First-principles data

We ran DFT-HSE06 on Al$_{2}$Ir$_{3}$Ta (P4/mmm, No. 123) and found that its average DOS within approximately ±0.2 eV of the Fermi level is 0.223 states/eV per atom, its isotropic shear modulus μ (Hill approximation) is 155.0 GPa, its modulus of elasticity (Hill average) is 391.9 GPa, its elastic stiffness constant C$_{11}$ is 517.7 GPa, its elastic stiffness constant C$_{12}$ is 146.2 GPa and its elastic stiffness constant C$_{13}$ is 173.8 GPa. When Pb6SSeTe4 (Cm, no. 8) (-3% equibiaxial strain in (100)) is calculated with WC, the theoretical minimum direct band gap is 0.668 eV. We ran DFT-HSE06 on Al$_{3}$In$_{3}$P$_{2}$As$_{4}$ (P3m1, No. 156) and found that its ΔH$_{f}$ is -0.5 eV per atom. When AgC2N3 (Pnma) (at 6 GPa) is calculated with M06-HF, the theoretical minimum direct band gap is 10.57 eV. When CdLiI$_{3}$ (C2/m, No. 12) (-0.8% uniaxial strain along [100]) is calculated with HSE06+D3, the volume per atom is 38 Å3/atom. When UIr3 (Pm-3m) is calculated with DFT-r2SCAN, the average DOS within approximately ±0.2 eV of the Fermi level is 0.983 states/eV per atom, the mean Fermi velocity ⟨v$_{F}$⟩ is 2.620 10⁵ m/s, the isotropic shear modulus μ (Hill approximation) is 134.3 GPa, the modulus of elasticity (Hill average) is 348.9 GPa, the elastic stiffness constant C$_{11}$ is 455.8 GPa and the elastic stiffness constant C$_{12}$ is 205.5 GPa. We ran MACE-MPA-0 (machine-learned potential) on Ga$_{4}$Au$_{3}$NiCa$_{2}$ (P$\bar{4}$m2, No. 115) (+3.6% biaxial strain in the (100) plane) and found that its volume per atom is 20 Å3/atom. We ran SevenNet-0+D3(BJ) (machine-learned potential) on C7H3ClN2O2 (P-1) (at 4.5 GPa) and found that its volume per atom is 10 Å3/atom. Experiment gives C7H3ClN2O2 (P-1) at ambient pressure a volume of 12.91 Å³/atom (294 K, diffraction). We ran SevenNet-0 (machine-learned potential) on Hg$_{3}$PbSTe$_{3}$ (R3m, No. 160) and found that its isotropic shear modulus μ (Hill approximation) is 5.32 GPa, its modulus of elasticity (Hill average) is 15.05 GPa, its elastic stiffness constant C$_{11}$ is 37.79 GPa, its elastic stiffness constant C$_{12}$ is 25.79 GPa, its elastic stiffness constant C$_{13}$ is 23.32 GPa and its elastic stiffness constant C$_{33}$ is 46.22 GPa. We ran DFT-r2SCAN on CuMnYSb$_{2}$ (I$\bar{4}$m2, No. 119) (remark: not the ground state; doubtful) and found that its ΔH$_{f}$ is -0.4 eV per atom. When Pt$_{3}$O$_{8}$ (R$\bar{3}$, No. 148) is calculated with MACE-MPA-0 (machine-learned potential), the lowest q = 0 optical phonon frequency ν$_{opt}$ (minus sign if imaginary) is 137.0 1/cm. When P (P4$_{2}$/mnm, No. 136) is calculated with r²SCAN+rVV10, the volume per atom is 19 Å3/atom. In the lab, P (Cmce) shows a volume of 19.03 Å³/atom (293 K, diffraction). We ran DFT (LDA) on NbSc$_{2}$KO$_{6}$ (R3, No. 146) and found that its theoretical band-gap energy is 3.6 eV. When ZrTi2V (P4/mmm) is calculated with DFT-r2SCAN, the average DOS within approximately ±0.2 eV of the Fermi level is 1.484 states/eV per atom and the mean Fermi velocity ⟨v$_{F}$⟩ is 2.721 10⁵ m/s. We ran DFT-PBEsol on Ga$_{2}$SrP$_{2}$ (P6$_{3}$/mmc, No. 194) and found that its B$_{0}$ is 66 GPa. When Ti4CoGa3 (P4/mmm) is calculated with DFT-r2SCAN, the volume per atom is 15 Å3/atom. We ran DFT-r2SCAN on InCu$_{4}$La (Cmmm, No. 65) and found that its mass density is 8.063 g cm⁻³, its avg. NN distance r$_{NN}$ is 2.648 Å, its cell length a is 5.194 Å, its lattice constant b is 9.452 Å, its lattice parameter c is 4.262 Å and its average distance from the Cu site to the atoms in its nearest-neighbour shell is 2.757 Å. We ran DFT-PBEsol on WCrO6 (P4/nmm) and found that its volume per atom is 14 Å3/atom. When Sc4RhCo2Cd (R-3m) is calculated with r²SCAN+rVV10, the theoretical band-gap energy is 0.0 eV. When GaRh (P2$_{1}$3, No. 198) (+2% biaxial strain in the (001) plane, other dimensions held) is calculated with DFT-PBEsol, the elastic strain energy is 13.38 meV atom⁻¹ and the average in-plane normal stress (+ tensile, − compressive) is 7.793 GPa. When Ta$_{2}$Mo$_{2}$S$_{5}$Te$_{3}$ (P3m1, No. 156) is calculated with rSCAN (remark: doubtful: it includes the strain energy of another functional's geometry), the ΔH$_{f}$ is -0.8 eV per atom. We ran DFT-PBEsol on YPd5Se (P4/mmm) (+3% uniaxial strain along [001], other dimensions held) and found that its theoretical band-gap energy is 0.0 eV. When C$_{6}$H$_{4}$ClNO$_{2}$ (P1, No. 1) is calculated with PET-OMat-S+D3(BJ) (machine-learned potential) (remark: without LO-TO splitting), the maximum zone-center phonon frequency (no LO-TO splitting) is 3163 1/cm. When SnMnS$_{3}$ (P2$_{1}$/m, No. 11) (spins ferromagnetic) is calculated with HSEsol, the maximum local spin moment is 4.317 Bohr magnetons. When Pu$_{4}$SeS$_{3}$ (Pm$\bar{3}$m, No. 221) (+1.6% biaxial strain in the (001) plane) is calculated with PBEsol+SOC, the net spin moment is 2.5 Bohr magnetons per atom. When ZrSn2PtS8 (P3m1) is calculated with r²SCAN+rVV10, the volume per atom is 22 Å3/atom. When BiNiAu$_{5}$ (P4/mmm, No. 123) is calculated with DFT-PBEsol, the B$_{0}$ is 126 GPa. We ran optB88-vdW on InRu$_{5}$Hf$_{4}$ (P4/mmm, No. 123) and found that its ΔH$_{f}$ is -0.7 eV per atom. When ScCd$_{2}$CuTe$_{4}$ (I$\bar{4}$2m, No. 121) is calculated with PET-MAD-S 1.6 (machine-learned potential), the volume per atom is 33 Å3/atom. We ran r²SCAN+D3(BJ) on Ga$_{7}$N$_{3}$As$_{4}$ (R3m, No. 160) (at 4 GPa) and found that its average DOS within approximately ±0.4 eV of the Fermi level is 0.054 states/eV per atom. When AlInCaSe$_{4}$ (I$\bar{4}$, No. 82) is calculated with SevenNet-0 (machine-learned potential) (remark: doubtful: it relaxed to a cell whose proportions differ from the given one's by over 8%), the B$_{0}$ is 21 GPa. We ran DFT-r2SCAN on NiTa$_{3}$W$_{2}$ (Cm, No. 8) and found that its volume per atom is 16 Å3/atom.